BEEF-vdW run on LiMnSbO (space group Pmma) finished: net magnetic moment μ = 0.00 μB per atom
DFT (r2SCAN) run on LiFeF6 (space group R-3, no. 148) finished: net magnetic moment μ = 0.38 μB per atom
vdW-DF-cx run on CuSnGeO5 (space group C2/c), on the lattice of CdSnGeO5 finished: net magnetic moment μ = 0.12 μB per atom
DFT-PBEsol run on FeMnCo2Pd8 (space group P-31m, no. 162) finished: net magnetic moment μ = 1.09 μB per atom
hybrid DFT (HSE06) run on CrZr2NbN4 (space group I-4m2, no. 119), spin-polarized, FM finished: net magnetic moment μ = 0.40 μB per atom
DFT (LDA) run on MnFePtCo (space group Imm2, no. 44), uniaxial [100] strain of -2.4% finished: net magnetic moment μ = 0.00 μB per atom
DFT-PBEsol run on Mn3Fe3PtNi (space group P4mm, no. 99) finished: net magnetic moment μ = 0.71 μB per atom
rVV10 run on CoC4N2H4Cl2 (space group Cmmm) finished: net magnetic moment μ = 0.08 μB per atom
BLYP+D3(BJ) run on CuGe2O5 (space group P-1, no. 2), using the CdGe2O5 cell parameters finished: net magnetic moment μ = 0.12 μB per atom
vdW-DF-C09 run on Co5Si (space group P-62m, no. 189) finished: net magnetic moment μ = 0.95 μB per atom
DFT-PBEsol run on Cr2HgN (space group Pmmn, no. 59) finished: net magnetic moment μ = 0.62 μB per atom
DFT-PBEsol run on MnNi2As (space group P4/mmm, no. 123) finished: net magnetic moment μ = 0.00 μB per atom
DFT-PBEsol run on CoNi3 (space group P-6m2), +0.5% biaxial strain in the (0001) plane finished: net magnetic moment μ = 0.87 μB per atom; vs experimental value: unstrained Co0.25Ni0.75 (alloy, Fm-3m): saturation moment per atom = 0.89 μB
hybrid DFT (HSE06) run on ZnNiO2 (space group R3m, no. 160), two-up, two-down spin sequence finished: net magnetic moment μ = 0.00 μB per atom
TASK run on EuCuAs (space group I41md) finished: net magnetic moment μ = 2.33 μB per atom; vs experimental value: EuCuAs (hexagonal BeZrSi-type, P63/mmc): saturation moment per atom = 2.347 μB (single crystal, in a saturating field, 2 K, magnetometry)
DFT-PBEsol run on CrTi2MoN4 (space group R3m, no. 160), using the CrTi2ZrN4 cell parameters finished: net magnetic moment μ = 0.23 μB per atom
rev-vdW-DF2+SOC run on Mn2CoPb (space group F-43m, no. 216), using the Mn2CoGe cell parameters (remark: doubtful) finished: net magnetic moment μ = 0.75 μB per atom
rSCAN run on L12-ordered CrPt3 finished: net magnetic moment μ = 0.75 μB per atom; vs experimental value: saturation moment per atom = 0.545 μB (Cu3Au type, 0 K, ordered state)
DFT (r2SCAN) run on CoAg2Cu2 (space group I4/mmm), -1% biaxial strain in the (001) plane finished: net magnetic moment μ = 0.36 μB per atom
DFT-PBEsol run on V6NiSi (space group Pm-3, no. 200) finished: net magnetic moment μ = 0.13 μB per atom
hybrid DFT (HSE06) run on TlCdCrCl6 (space group P312, no. 149) finished: net magnetic moment μ = 0.33 μB per atom
DFT (r2SCAN) run on D022 VPt3 (space group I4/mmm), +2.4% biaxial strain in the (001) plane, other dimensions held finished: net magnetic moment μ = 0.27 μB per atom; vs experimental value: unstrained VPt3 (I4/mmm): saturation moment per atom = 0.025 μB (4.2 K, high-field magnetization to 150 kOe)
DFT (r2SCAN) run on SrV10O15 (space group Cmce) finished: net magnetic moment μ = 0.54 μB per atom
DFT-PBEsol run on VHg (space group P21/m, no. 11), using the VAu cell parameters finished: net magnetic moment μ = 0.04 μB per atom